Within DFT (PBEsol), CoPt2Cu (Pmmm) (remark: without LO-TO splitting) is found to have a highest Γ-point phonon frequency of 234 cm⁻¹.

Ba2Co2Zn (R-3m) was studied in DFT (PBEsol), where its min. optical phonon freq. at Γ (imag. as negative) equals 25.52 cm⁻¹.

Ba2LaNbO6 (C2/m) was studied in SevenNet-l3i5+D3(BJ) (machine-learned potential), where its atomic volume equals 16.4 Å³/atom. Experimentally, it has a volume of 15.61 Å³/atom (300 K, diffraction).

Within r2SCAN+rVV10, Rb2MnF4 (I4/mmm) (remark: not the ground state) is found to have a magnetization M of 0.71 μ_B/atom.

Within optB86b-vdW, BaNiO3 (P63mc) (-3% uniaxial strain along [11-20]) is found to have a computed band gap of 1.03 eV.

Within DFT-LDA, η-Mn3N2 (I4/mmm) (-2.4% uniaxial strain along [001], other dimensions held) is found to have a computed band gap of 0.00 eV.

Zn7Se2S4Te (Cm) was studied in PBEsol+D3(BJ) (remark: doubtful: it includes the strain energy of another functional's geometry), where its formation energy from the elements equals -0.65 eV atom⁻¹.

MoCuPt (I4mm) was studied in DFT (PBEsol) (remark: doubtful), where its unscreened plasma frequency along c equals 4.231 eV.

SrCuGa (P6_3/mmc) was studied in PET-OMAD-S (machine-learned potential), where its compression modulus equals 42 GPa.

Within HLE17, V2SSeTe2 (R3m) (on the lattice of Zr2SSeTe2) is found to have a magnetization M of 0.35 μ_B/atom.

Zr3W3Ge2Si (P-62m) was studied in MACE-MPA-0 (machine-learned potential), where its compression modulus equals 183 GPa.

Within r2SCAN50, Sn3Ge3Se2S2Te2 (Cm) (remark: doubtful: it includes the strain energy of another functional's geometry) is found to have an energy relative to the composition-weighted average of Sn3Ge3Se4Te2 and Sn3Ge3S4Te2 in their Cm forms of -1.447 meV/atom.